Within AM05+SOC, CuNiO2 (space group C2/c) is found to have a magnetization M of 0.2 μB/atom.
Al₂Ru₃Si (space group Cmmm, #65) was studied in HSE06, where its near-Fermi-level density of states (DOS, window half-width ≈ 0.2 eV) equals 0.350 states/eV per atom.
AlKSeTe (space group P2₁, #4) was studied in PBEsol, where its electron effective mass m* equals 0.26 m₀.
Within HSE06+D3(BJ), SeO₃ (space group P-42₁c, #114) is found to have a calculated direct band gap of 4.362 eV and a median energy of optical excitations of 9.818 eV.
AgOsTaO₆ (space group P312, #149) was studied in MACE-MPA-0 (machine-learned potential), where its V/N equals 13 A^3/atom.
SnSi2O6 (space group C222) (on the lattice of Si2GeO6) was studied in SCAN (remark: doubtful), where its mh* (harmonic average over directions) equals 2.048 m₀.
Within LDA, Ni5PbGe (space group P4/mmm) (on the lattice of Pt5PbGe) is found to have a near-Fermi-level density of states (DOS, window half-width ≈ 0.2 eV) of 0.425 states/eV per atom.
Pb2MnWO6 (space group C2/m) was studied in CHGNet 0.3.0 (machine-learned potential) (remark: without LO-TO splitting), where its highest optical phonon frequency at Γ equals 696 cm^-1.
Within PBEsol, Ag₃Rb₂FrSb₂ (space group R-3m, #166) (remark: without LO-TO splitting) is found to have a highest optical phonon frequency at Γ of 202 cm^-1.
Within PBEsol, PtFe₄ (space group I4/m, #87) (spiral magnetic structure, 120° turn angle) is found to have an average nearest-neighbor distance of 2.476 angstrom.
C4H21NO6 (space group P21/m) (at 2 GPa) was studied in CHGNet 0.3.0+D3(BJ) (machine-learned potential) (remark: without LO-TO splitting), where its highest optical phonon frequency at Γ equals 3212 cm^-1.
Within r2SCAN, MoTa₂O₆ (space group P-31m, #162) is found to have a near-Fermi-level density of states (DOS, window half-width ≈ 0.2 eV) of 0.429 states/eV per atom, a spin polarization near the Fermi level of 7.29 % and a largest local magnetic moment (spin contribution) of 2.046 Bohr magnetons.
Within PBEsol, Cu₄AgAl₂ (space group R3m, #160) is found to have a V/N of 13 A^3/atom.
YGe₃ (space group Cmcm, #63) ((100)-plane biaxial strain: +1%) was studied in r2SCAN, where its lattice constant a equals 3.987 angstrom, its b lattice parameter equals 21.29 angstrom, its length of lattice vector c equals 3.943 angstrom, its density ρ equals 6.087 g/cm^3, its average nearest-neighbor distance equals 2.618 angstrom and its minimum first-shell distance around Y equals 2.980 angstrom.
CrTi2SiC4 (space group P3m1) was studied in PET-OMat-S (machine-learned potential), where its C44 equals 58.68 GPa, its Poisson's ratio from the Hill-averaged bulk and shear moduli equals 0.329, its longitudinal wave speed cL in a polycrystal equals 8.113 km s⁻¹, its speed of sound (shear waves, polycrystal) equals 4.093 km s⁻¹ and its ΘD (elastic) equals 598.1 K.
In₄NP₂As (space group P3m1, #156) was studied in GFN1-xTB (tight binding), where its V/N equals 24 A^3/atom.
Within HSE06, PbSnCs₂Se₆ (space group P1, #1) ((001)-plane biaxial strain: +1%) (remark: doubtful: it relaxed to a cell whose proportions differ from the given one's by over 8%) is found to have a calculated bandgap of 1.4 eV.
C₄H₁₂Br₆O₄Ta₂ (space group P-1, #2) was studied in rVV10, where its lowest Γ-point phonon frequency excluding acoustic modes (imaginary reported as negative) equals 27.87 cm^-1.
ZnCsP (space group P-6m2, #187) (-2.4% [1-100] uniaxial strain) was studied in r2SCAN+D3(BJ) (remark: doubtful), where its electron effective mass m* equals 0.57 m₀.
Within PBEsol, CoFeSi (space group P3m1, #156) is found to have a magnetization M of 0.9 μB/atom.
In₂Ce₂La (space group Imm2, #44) (+0.8% [100] uniaxial strain) was studied in PBEsol, where its calculated bandgap equals 0.0 eV.
Within HSE06, PbTlGeO₃F (space group P-6m2, #187) is found to have a calculated direct band gap of 3.854 eV.
Within rVV10, C₄₀H₂₄S₂ (space group P-1, #2) (pressurized to 1 GPa) is found to have a lattice constant a of 7.174 angstrom, a b lattice parameter of 8.385 angstrom, a length of lattice vector c of 11.67 angstrom, a density ρ of 1.506 g/cm^3, an average nearest-neighbor distance of 1.182 angstrom and a minimum first-shell distance around C of 1.085 angstrom. As measured, C40H24S2 (P-1) has a = 7.505, b = 8.63, c = 11.651 Å (single crystal, 200 K, single-crystal X-ray diffraction, on the paper's own axes).
Within HSE06, AgY₂Mg (space group Amm2, #38) (remark: doubtful: it includes the strain energy of another functional's geometry) is found to have an energy per atom referenced to the P4/mmm structure of 113.2 meV atom⁻¹.
Within LDA, HgInCsSe₂ (space group Cmme, #67) (remark: doubtful: it includes the strain energy of another functional's geometry) is found to have a formation enthalpy of -0.4 eV atom⁻¹.
Within r2SCAN, Ag2ZnSiSSe3 (space group Cm) (+2.4% biaxial strain in the (001) plane, other dimensions held) is found to have an average nearest-neighbor distance of 2.359 angstrom, a minimum first-shell distance around Se of 2.256 angstrom and a longest Se bond length in the first coordination shell of 2.781 angstrom.
Na₂CsP (space group R3m, #160) was studied in PBEsol, where its V/N equals 34 A^3/atom.
Within r2SCAN, GaCo₂Nb₂As (space group I-42d, #122) (using the Nb₂Co₂GaSb cell parameters) is found to have a calculated direct band gap of 0.901 eV.
In₄SnTe₇ (space group P-3m1, #164) was studied in r2SCAN+rVV10, where its lattice constant a equals 4.284 angstrom, its length of lattice vector c equals 23.79 angstrom, its density ρ equals 6.460 g/cm^3 and its average nearest-neighbor distance equals 2.955 angstrom.
Within r2SCAN+rVV10, CuAgB2Se4 (space group I-4) is found to have a calculated direct band gap of 1.946 eV.
Within MGGAC, PbGe₃ (space group P-4m2, #115) ((110)-plane biaxial strain: +0.5%) is found to have a calculated bandgap of 0.0 eV.
Within rVV10, C₆H₁₀F₆N₂Si (space group P2/c, #13) (pressurized to 2 GPa) is found to have a V/N of 9 A^3/atom. In the lab, C6H10F6N2Si (P2/c) at ambient pressure shows a volume of 9.40 Å³/atom (100 K, diffraction).